Calculated properties

HSE run on Mg2ZnHg4Te7 (R3m) finished: density = 6.317 g/cm³, mean distance to the nearest neighbour = 2.789 Å, lattice constant a = 4.582 Å, lattice constant c = 78.47 Å, mean distance from the Zn site to its 4 nearest neighbours = 2.736 Å
GGA-PBEsol run on CaCuAs (P-6m2) finished: energy of formation = -0.79 eV per atom
Stillinger-Weber (force field) run on Cd3Zn3S2Te4 (Pm) finished: shear modulus (Hill average) = 26.35 GPa, Young's modulus (Hill average) = 68.90 GPa, Poisson's ratio (Hill average) = 0.308, longitudinal speed of sound in a polycrystal = 4.155 km/s, transverse speed of sound in a polycrystal = 2.190 km/s, elastic Debye temperature = 240.3 K
r²SCAN run on SnZn5SeTe5 (Cm) finished: hole mass (harmonic mean over directions) = 0.502 m_e
MACE-MPA-0 (machine-learned potential) run on NbCrN (P4/nmm), +1% uniaxial strain along [110] finished: volume = 11.4 Å³ per atom [experiment: unstrained NbCrN (P4/nmm): volume = 11.36 Å³/atom (diffraction)]
DFT-LDA run on PdAg (Pmmn) finished: calculated band gap = 0.00 eV
r²SCAN run on KH2PO3Se (Cm), +2.4% shear strain between [100] and [010] finished: energy relative to the unstrained cell = 0.620 meV/atom, shear stress = 0.565 GPa
HSE run on Gd6As2P3Te (C2/m) finished: calculated band gap = 0.00 eV
r²SCAN run on In4GaN2As3 (Cm) finished: energy of formation = -0.13 eV per atom
rev-vdW-DF2 run on YGaO3 (P4mm) finished: lowest optical phonon at the zone centre (negative if imaginary) = 104.0 cm⁻¹
HISS run on La2Au6Zn (P-3m1) finished: volume = 21.8 Å³ per atom
LAK run on MnN2Se2 (P-3m1), +3% biaxial strain in the (0001) plane finished: largest spin moment on one atom = 3.527 μB